## SrSc2SnO6 in R32
SevenNet-0 (machine-learned potential) results
volume: 13.4 A^3/atom

## IrO2 in P42/mnm, +1.5% biaxial strain in the (001) plane
PBEsol results
volume: 10.8 A^3/atom
measured: unstrained IrO2 (P42/mnm): volume = 10.68 Å³/atom (diffraction)

## WFe in Cmmm, -2% uniaxial strain along [001]
EAM (force field) results
volume: 13.7 A^3/atom

## ordered Si0.5Ge0.5 in Pmna
Tersoff (force field) results
volume: 21.3 A^3/atom